DFT results

At the DFT (PBEsol) level, Sc<sub>2</sub>YN<sub>3</sub> (scandium yttrium nitride) (#164) (remark: without LO-TO splitting) shows a highest optical phonon frequency at Γ of 614 cm⁻¹.
At the DFT (PBEsol) level, ordered Ge<sub>0.5</sub>Sn<sub>0.5</sub>O<sub>2</sub> (#186) (remark: without LO-TO splitting) shows a highest optical phonon frequency at Γ of 1019 cm⁻¹.
At the PET-MAD-S 1.6 (machine-learned potential) level, CuBeN (copper beryllium nitride) (#14) (remark: without LO-TO splitting) shows a highest optical phonon frequency at Γ of 954 cm⁻¹.
At the r2SCAN meta-GGA level, SrHCl (strontium hydride chloride) (#194) (remark: without LO-TO splitting) shows a highest optical phonon frequency at Γ of 1026 cm⁻¹.
At the SevenNet-l3i5 (machine-learned potential) level, the Ir-Cu compound IrCu (#12) (remark: without LO-TO splitting) shows a highest optical phonon frequency at Γ of 284 cm⁻¹.
At the DFT-LDA level, Ge<sub>2</sub>NI (#31) (remark: without LO-TO splitting) shows a highest optical phonon frequency at Γ of 602 cm⁻¹.
At the DFT (PBEsol) level, ordered Si<sub>0.5</sub>Ge<sub>0.5</sub> (#156) (uniaxially strained by +3.6% along [11-20]) (remark: without LO-TO splitting) shows a highest optical phonon frequency at Γ of 468 cm⁻¹. In the lab, Si0.5Ge0.5 (diamond-type random alloy, Fd-3m) shows a highest zone-centre phonon of 490 cm⁻¹ (film, 300 K, Raman scattering).
At the DFT (PBEsol) level, SrTiN2 (P4/nmm) (at 15 GPa) (remark: without LO-TO splitting) shows a highest optical phonon frequency at Γ of 878 cm⁻¹.
According to MACE-MPA-0 (machine-learned potential), L12-ordered Fe<sub>3</sub>Pt (remark: without LO-TO splitting) has a highest optical phonon frequency at Γ of 211 cm⁻¹.
According to SevenNet-0 (machine-learned potential), YPbPS (#123) ((001) plane strained biaxially by +1.2%) (remark: without LO-TO splitting) has a highest optical phonon frequency at Γ of 206 cm⁻¹.
According to PET-OMAD-S (machine-learned potential), GeSi<sub>2</sub> (#119) (+2% strain along [001], no Poisson relaxation) (remark: without LO-TO splitting) has a highest optical phonon frequency at Γ of 463 cm⁻¹.
According to PET-OMat-S (machine-learned potential), GaAl<sub>2</sub>P<sub>3</sub> (gallium aluminum phosphide) (#44) (with the lattice vectors of GaAl<sub>2</sub>As<sub>3</sub>) (remark: without LO-TO splitting) has a highest optical phonon frequency at Γ of 369 cm⁻¹.
According to DFT (PBEsol), the Nb-Co-Mo compound NbCo<sub>2</sub>Mo (#99) (remark: without LO-TO splitting) has a highest optical phonon frequency at Γ of 244 cm⁻¹.
At the DFT (PBEsol) level, CaCl<sub>2</sub> (calcium chloride) (#225) ((001) plane strained biaxially by +3%) (remark: without LO-TO splitting) shows a highest optical phonon frequency at Γ of 201 cm⁻¹.
At the DFT (PBEsol) level, OsCo (Pm-3m) (remark: without LO-TO splitting) shows a highest optical phonon frequency at Γ of 212 cm⁻¹.
According to DFT (PBEsol), ZrTiO4 (Pmma) (remark: without LO-TO splitting) has a highest optical phonon frequency at Γ of 673 cm⁻¹. Measurements on ZrTiO4 (alloy, Pbcn) find a highest zone-centre phonon of 799 cm⁻¹ (Raman spectroscopy).